[GW (G₀W₀@HSE06)] bismuth oxide (BiO2) (C2/c): calculated band-gap energy = 2.85 eV [experiment: optical gap = 2.0 eV (at an unstated temperature)]
[HSE06] Al2BaS2Se2 (Fddd): calculated band-gap energy = 4.16 eV
[HSE06] lithium strontium silver carbide (LiSrAgC4) (P1): calculated band-gap energy = 3.74 eV
[r²SCANh] lithium aluminum niobium oxide (LiAl2NbO6) (R3): calculated band-gap energy = 5.12 eV
[r2SCAN] Ca3UN4 (I4/mmm): calculated band-gap energy = 1.60 eV
[HSE06] InSeTeTl (Fmmm): calculated band-gap energy = 0.89 eV
[DD-r²SCANH with spin-orbit coupling] lithium gold carbide (Li3AuC4) (I4/mmm): calculated band-gap energy = 2.70 eV
[r2SCAN] intermetallic NpNi4Cd (F-43m): calculated band-gap energy = 0.00 eV
[r2SCAN] BrCs2Hg2I5 (C2): calculated band-gap energy = 2.42 eV
[HSEsol] I-Cu2WS4 (I-42m): calculated band-gap energy = 2.47 eV [experiment: optical gap = 2.1 eV (roughly, at an unstated temperature, by diffuse reflectance, on a powder)]
[DD-RSH-CAM with spin-orbit coupling] Ag2S (Cmcm): calculated band-gap energy = 1.96 eV [experiment: Ag2S (P21/c): band gap = 1.14 eV]
[HSE06] AlISe (Pmn21): calculated band-gap energy = 2.68 eV
[r²SCANh] AuLu3S7Si (P63): calculated band-gap energy = 2.96 eV
[r²SCAN+U] potassium chromium vanadium oxide (KCrV3O5) (Pm): calculated band-gap energy = 0.70 eV
[HSE06] La2SnI2 (R-3m): calculated band-gap energy = 0.45 eV
[r2SCAN] LiSn2Te3 (P3112): calculated band-gap energy = 0.00 eV